Compound  Space group  Case  Theory  Remark  Result  measured
NbTa5Mo6  Immm  +3.6% shear strain between [001] and [010]  HSE06  -  N(E) within ~0.4 eV of EF 0.625 states/eV per atom  -
Ni2AgCu6Sn3  Imm2  -  WC  -  N(E) within ~0.4 eV of EF 0.408 states/eV per atom  -
CoCuAl2  I4/mmm  -2% uniaxial strain along [110]  TM  -  N(E) within ~0.2 eV of EF 0.483 states/eV per atom  -
cubic SrTiO3  Pm-3m  +1.5% shear strain between [001] and [110]  OFR2  -  theoretical energy gap 1.92 eV  unstrained SrTiO3 (Pm-3m): band gap = 3.2 eV (bulk)
Ba4Bi2O  I4mm  -  PBEsol  -  cell volume per atom 36.3 A^3/atom  -
B6NP5  Pmm2  (001) biaxial strain, ε = +3%  PET-MAD-S 1.6 (machine-learned potential)  -  energy relative to the unstrained structure 22.92 meV atom⁻¹; average in-plane normal stress (+ tensile, − compressive) 10.95 GPa  -
InAl2P2Bi  Imm2  -  PBEsol  -  formation enthalpy -0.19 eV per atom  -
manganese tribromide (MnBr3)  R-3  opposite spins on successive (0001) layers  vdW-DF-cx  -  magnetic moment 0.00 μ_B/atom  -
HfTi2SiC4  P3m1  -  HSE06  -  theoretical lowest direct bandgap 1.606 eV  -
Co5Ni6Al  Immm  -  TM  -  N(E) within ~0.4 eV of EF 0.924 states/eV per atom; spin polarisation near the Fermi level -61.31 %; largest single-site spin moment (m_max) 1.768 Bohr magnetons  -
V2Ru4ZnSi  P4/nmm  (100) biaxial strain, ε = +3%  r²SCAN  -  lattice parameter c 12.28 Å; ρ 9.209 g/cm3; mean nearest-neighbour distance 2.510 Å; shortest Zn nearest-neighbour distance 2.594 Å; longest Zn bond length in the first coordination shell 3.043 Å; ε⊥ (normal to the (100) plane) -2.427 %  -
Cr4Al3  I4/mmm  (001) biaxial strain, ε = +1.6%  PBEsol+DMFT  -  largest lasting magnetic moment of any d shell in the paramagnetic regime 0.717 Bohr magnetons; largest instantaneous d-shell moment m_inst 2.199 Bohr magnetons; mass enhancement factor 1.651  -
magnesium metagermanate (MgGeO3)  R3  (0001) biaxial strain, ε∥ = -3.6%, ε⊥ = 0  HSE06  -  theoretical energy gap 5.43 eV  unstrained MgGeO3 (Pbca): optical gap = 5.68 eV (polycrystal, 295 K, diffuse reflectance)
hexachlorobenzene (C6Cl6)  -  (100) biaxial strain, ε = +1%  HSE06+D3  -  cell parameter a 8.156 Å; unit-cell parameter b 3.981 Å; lattice parameter c 16.88 Å; ρ 1.938 g/cm3; mean nearest-neighbour distance 1.547 Å; shortest C nearest-neighbour distance 1.397 Å  -
ordered Mg0.5Zn0.5Na2SiSe4  Amm2  P = 3 GPa  HSE12s  -  theoretical lowest direct bandgap 2.436 eV  -
B2 MnPd  -  (111) biaxial strain, ε = -1%  PBEsol  not the ground state  N(E) within ~0.2 eV of EF 0.592 states/eV per atom; spin polarisation near the Fermi level -55.95 %; largest single-site spin moment (m_max) 3.924 Bohr magnetons; energy relative to the unstrained structure 2.933 meV atom⁻¹; average in-plane normal stress (+ tensile, − compressive) -3.230 GPa  unstrained MnPd (CuAuI type, P4/mmm): ordered moment = 4.4 μB (for Mn, 298 K, neutron diffraction)